Simulation summary

We ran LDA on CsK4H5 (space group #12) (remark: doubtful: it includes the strain energy of another functional's geometry) and found that its E_form is -0.3 eV atom⁻¹. We ran r²SCAN on HfCo2Ag (space group #123) (remark: without LO-TO splitting) and found that its highest Γ-point phonon frequency is 251 cm⁻¹. When LaSeBr (space group #129) is calculated with r2SCAN+D3(BJ), the calculated direct gap E_g,dir is 1.210 eV. When Ag2WS4 (space group I-42m) (+3% uniaxial strain along [100]) is calculated with DD-RSH-CAM, the calculated VBM–CBM gap is 2.5 eV. When Au3Cu (space group #139) is calculated with r2SCAN+SOC, the V/N is 16 A^3/atom. Experimentally, Au3Cu (Pm-3m) has a volume of 15.58 Å³/atom (diffraction). We ran HSE06 on Sc6AlN7 (space group #139) and found that its V/N is 11 A^3/atom. We ran rev-vdW-DF2 on Sb2S2Se (space group #160) and found that its Voigt–Reuss–Hill shear modulus is 23.81 GPa, its modulus of elasticity (Hill average) is 58.88 GPa, its stiffness matrix element C11 is 94.98 GPa, its stiffness matrix element C12 is 26.53 GPa and its stiffness matrix element C13 is 20.98 GPa. When MgRu2ZnGa2 (space group P-3m1) is calculated with PBEsol, the E_form is -0.2 eV atom⁻¹. We ran vdW-DF-cx on Ti2WMoS2Se6 (space group #25) and found that its near-Fermi-level density of states (DOS, window half-width ≈ 0.4 eV) is 0.564 states/eV per atom. We ran HSE06 on Y2Cu3Al (space group #8) and found that its calculated VBM–CBM gap is 0.0 eV. We ran rVV10 on Au2SnBr6 (space group #148) (at 4 GPa) and found that its calculated VBM–CBM gap is 0.0 eV. We ran PBEsol on Mo2Ru4AgAl (space group #166) and found that its stiffness matrix element C33 is 414.9 GPa, its stiffness matrix element C44 is 89.27 GPa, its Hill-averaged Poisson ratio is 0.352, its polycrystalline longitudinal sound velocity is 5.992 km/s, its polycrystalline transverse sound velocity is 2.865 km/s and its Θ_D (elastic) is 395.9 K. We ran r²SCAN on In3Al2AsSb4 (space group #160) (at 2 GPa) (remark: without LO-TO splitting) and found that its highest Γ-point phonon frequency is 362 cm⁻¹. When Ba2Ag8ZnHg (space group P-6m2) is calculated with PBEsol, the V/N is 22 A^3/atom. When TaRh2Al3 (space group P4/mmm) is calculated with mBEEF, the calculated VBM–CBM gap is 0.0 eV. When CaMgTe2 (space group #123) is calculated with B1WC, the calculated VBM–CBM gap is 0.9 eV.